DFT results

In experiments on unstrained CsCl (Pm-3m), the band gap is 8.1 eV. At the DFT-HSE06 level, α-CsCl (Pm-3m) (-1.5% biaxial strain in the (001) plane) shows a calculated band-gap energy of 6.79 eV. At the AM05 level, BaSrCuO3 (Imm2) (-1% biaxial strain in the (001) plane) shows a calculated band-gap energy of 0.00 eV. According to TASK, the tungsten molybdenum selenide W3MoSe8 (P-6m2, hexagonal) (at p = 4 GPa) has a calculated band-gap energy of 0.89 eV. At the PBE0@PBE level, MgB2H8 (P-3m1) shows a calculated band-gap energy of 6.84 eV. At the PBE0@PBE level, cubic potassium hexachlororhenate shows a calculated band-gap energy of 3.34 eV. According to HSE06@PBE, In2Ga2P3As (Pm, monoclinic) has a calculated band-gap energy of 0.96 eV. According to PW91, Ge3Sn (P-3m1, trigonal) has a calculated band-gap energy of 0.00 eV. According to DFT-PBEsol, ScAlCO (R-3m, rhombohedral) has a calculated band-gap energy of 0.32 eV. As measured, WS2 (R3m) has an optical gap of 2.07 eV (3R). At the PBE0@PBE level, rhombohedral tungsten disulfide shows a calculated band-gap energy of 2.02 eV. Measurements on NaBr (Fm-3m) find a band gap of 7.5 eV (rock-salt, approximate). According to GW (G0W0@PBEsol), NaCl-type sodium bromide has a calculated band-gap energy of 6.65 eV. At the PBE0@PBE level, K2NiF4-type barium orthostannate (-3.6% (001) biaxial strain, out-of-plane dimension fixed) shows a calculated band-gap energy of 5.36 eV. At the HSE06@PBE level, Cd3ZnS4 (Cm) (-1.2% uniaxial strain along [100]) shows a calculated band-gap energy of 2.25 eV. In experiments on unstrained ZnS (sphalerite, F-43m), the band gap is 3.6 eV. At the HSE06@PBE level, sphalerite (zinc sulfide) (+1% (001) biaxial strain, out-of-plane dimension fixed) shows a calculated band-gap energy of 3.28 eV. According to r2SCAN+rVV10, LiWO2 (R-3m) has a calculated band-gap energy of 0.00 eV. According to DFT-PBEsol, Ga2AlAs2Sb (Imm2, orthorhombic) has a calculated band-gap energy of 0.42 eV. At the DFT-PBEsol level, the cadmium mercury zinc telluride CdHgZn3Te5 (Cm, monoclinic) (Cm ordering, 67% unlike pairs) shows a calculated band-gap energy of 0.60 eV. According to DFT-r2SCAN, GeSiO4 (Cmmm, orthorhombic) (ε_biax = +2% in the (001) plane) has a calculated band-gap energy of 3.59 eV. At the HSE06@PBE level, Si2N2O (Cmc21) (-1.2% biaxial strain in the (010) plane) shows a calculated band-gap energy of 6.72 eV. According to DFT-PBE, the sodium manganese oxide NaMn4O8 (R-3m, rhombohedral) has a calculated band-gap energy of 0.00 eV. Measurements on HgGa2S4 (I-4) find a band gap of 2.79 eV. According to DFT-PBEsol, defect chalcopyrite HgGa2S4 (I-4) has a calculated band-gap energy of 1.60 eV. At the PBE+D3 level, the Au-Cu-In-Sn compound AuCuIn2Sn4 (P-3m1, trigonal) (ε_biax = -2.4% in the (10-10) plane) shows a calculated band-gap energy of 0.00 eV. According to DFT-PBEsol, the lithium scandium manganese oxide LiScMn2O4 (Pmmm, orthorhombic) has a calculated band-gap energy of 0.00 eV. Experimentally, unstrained Nb2O5 (orthorhombic, Pbam) has a band gap of 3.5 eV. At the DFT-HSE06 level, Nb2O5 (niobium pentoxide) (Pbam, orthorhombic) (-0.5% uniaxial deformation along [010]) shows a calculated band-gap energy of 4.00 eV. According to vdW-DF-C09, the Cd-Ag-In compound Cd2AgIn (F-43m, cubic) has a calculated band-gap energy of 0.00 eV. At the DFT-HSE06 level, a freestanding sheet of W2Mo2S5Se3 shows a calculated band-gap energy of 2.14 eV. In the lab, unstrained NiPS3 (C2/m) shows a band gap of 1.6 eV. At the vdW-DF-cx level, NiPS3 (nickel phosphorus trisulfide) (C2/m, monoclinic) (ε_biax = +1% in the (001) plane) shows a calculated band-gap energy of 0.30 eV. According to DFT-PBEsol, the Ru-Ni compound Ru7Ni3 (Amm2, orthorhombic) (+1.6% (100) biaxial strain, out-of-plane dimension fixed) has a calculated band-gap energy of 0.00 eV. Experimentally, SnS2 (hexagonal, P-3m1) has a band gap of 2.22 eV (300 K). According to HSE06@PBE, SnS2 (tin disulfide) (I-42d, tetragonal) has a calculated band-gap energy of 2.60 eV. According to DFT (LDA), the Co-Ni-Cu compound CoNiCu2 (P3m1, trigonal) (-2.4% (0001) biaxial strain, out-of-plane dimension fixed) has a calculated band-gap energy of 0.00 eV. According to GW (G0W0@PBE), the indium aluminum antimonide InAlSb2 (P-4m2, tetragonal) (ε_biax = +2% in the (110) plane) has a calculated band-gap energy of 0.82 eV. At the GW (G0W0@PBE) level, PbSi2C3 (P3m1) (at 6 GPa) shows a calculated band-gap energy of 0.97 eV. At the DFT-PBE level, Li2CeAs2 (P-3m1) shows a calculated band-gap energy of 0.62 eV.